C7 Si4 V3 [R3m, rhombohedral], at 7.5 GPa | DFT-r2SCAN | volume 10.5 Å³ per atom
MnPt3Ni4 [P4/mmm], -1% biaxial strain in the (001) plane | DFT-r2SCAN (remark: not the ground state) | volume 12.9 Å³ per atom
Cu1 Lu1 O2 [R-3m, rhombohedral], -2.4% [1-100] uniaxial strain | DFT-PBEsol | volume 14.2 Å³ per atom
Br2 O2 Te1 [P4/mmm, tetragonal] | r2SCAN+D3(BJ) | volume 23.8 Å³ per atom
hafnium titanate (HfTiO4) [P-421m, tetragonal], +0.5% (001) biaxial strain | DFT-r2SCAN | volume 11.5 Å³ per atom
Fe1 Pd1 Se4 [P21/c, monoclinic] | DFT-PBEsol | volume 17.2 Å³ per atom
C2 Cr1 N3 Zr4 [I4mm, tetragonal] | DFT-HSE06 (remark: not the ground state; doubtful) | volume 11.8 Å³ per atom
Ba1 Mg2 O7 Si2 [C2/c, monoclinic], +4.5% (001) biaxial strain | DFT-PBEsol | volume 13.9 Å³ per atom [experiment: unstrained Ba1 Mg2 O7 Si2 (C2/c): volume = 13.19 Å³/atom (diffraction)]
epsilon-tantalum mononitride [P-62m, hexagonal], +3% [1-100] uniaxial strain | MACE-MPA-0 (machine-learned potential) | volume 11.2 Å³ per atom [experiment: unstrained TaN (P-62m): volume = 11.34 Å³/atom (diffraction)]
Co1 Hf4 Se8 [C2/m, monoclinic] | PET-OMat-S (machine-learned potential) | volume 22.7 Å³ per atom
As2 Be1 [C2/c, monoclinic], at 16 GPa | revTPSS | volume 16.2 Å³ per atom
Co1 Pd3 Pt12 [P4/mmm, tetragonal] | DFT-PBEsol | volume 14.6 Å³ per atom